crystal	space group	system	theory	remark	volume [Å³ per atom]	experimental value
MgHf5	P-62m	-	MACE-MPA-0 (machine-learned potential)	-	22.1	-
Mn4GaGe3	R3	-	SevenNet-l3i5 (machine-learned potential)	-	13.6	-
BaTa4C6	P4/mmm	-	CHGNet 0.3.0 (machine-learned potential)	-	15.2	-
Ca3Sc2O6	I4/mmm	-	r2SCAN	-	13.8	-
CaSn2S3	I4/mmm	-	PET-OMAD-S (machine-learned potential)	-	23.4	-
Ir4Rh2NiAl7	C2/m	-	r2SCAN	-	13.2	-
C9H8INO2S	P-1	-	PET-MAD-S 1.6+D3(BJ) (machine-learned potential)	-	12.1	volume 12.69 Å³/atom (298 K, diffraction)
alpha-SnS	Pnma	-1.6% biaxial strain in the (001) plane	PBEsol	doubtful: it relaxed to a cell whose proportions differ from the given one's by over 8%	23.3	unstrained SnS (Pnma): volume 24.19 Å³/atom (diffraction)
Au3InSb2	Cmcm	+1% uniaxial strain along [100]	CHGNet 0.3.0 (machine-learned potential)	-	23.9	-
UAsTe	P4/nmm	-	r2SCAN	-	26.2	volume 25.36 Å³/atom (diffraction)
ordered Cd0.5Zn0.5S	P-4m2	+1.6% isotropic strain within the (110) plane	Stillinger-Weber (force field)	-	22.5	-
CsCuO	I4/mmm	-	optB88-vdW	-	25.0	CsCuO (Ama2): volume 25.60 Å³/atom (diffraction)
Ca2SO	Pmma	-	PBEsol	-	17.8	-
Mo3GeSi5	I4mm	-	PBEsol	-	13.5	-
Pb2SnTiO6	Fm-3m	-	MACE-MPA-0+D3(BJ) (machine-learned potential)	-	13.0	-
Y2Mn3CoSi4	P-4m2	-	PBEsol	-	14.9	-
BaRu2Sb2	I4/mmm	-	r2SCAN	-	24.6	-
Ba4CuO5	I4/m	-	MACE-MPA-0 (machine-learned potential)	-	19.4	-
FeCo5Ga4	P4/mmm	+0.8% isotropic strain within the (100) plane	PBEsol	-	11.5	-
TaWNiAl	F-43m	-	PBEsol	-	14.7	-
TaIr2Co	Ama2	-	HSE06	-	13.8	-
Sc3AlO	Pm-3m	-	LDA	-	15.9	-
Cu3PSe4	I-42m	-	TPSSh	-	20.7	Cu3PSe4 (Pmn21): volume 20.45 Å³/atom (diffraction)
Cs2InBiBr6	Fm-3m	-	PET-MAD-S 1.6+D3(BJ) (machine-learned potential)	-	39.6	-
rhombohedral Bi2Se3	-	-	PET-OMat-S+D3(BJ) (machine-learned potential)	-	28.4	volume 28.38 Å³/atom (diffraction)
ScCuP2Se6	P-31c	-	MACE-MPA-0+D3(BJ) (machine-learned potential)	-	22.2	-
Sn6SSe2Te3	C2/m	-	r2SCAN	-	29.2	-
LuSb2O4Cl	P4/mmm	-	PBEsol	-	14.9	-
NiAl4	I4/m	-1.2% biaxial strain in the (001) plane	PET-OMat-S (machine-learned potential)	-	14.4	-
PuZn2	Fd-3m	-	PET-OMat-S (machine-learned potential)	-	19.0	volume 19.47 Å³/atom (diffraction)
Ti3Co2Cu	P4/mmm	-	r2SCAN	-	13.3	-
Zr2Co6B	Fm-3m	-	SevenNet-0 (machine-learned potential)	-	12.4	-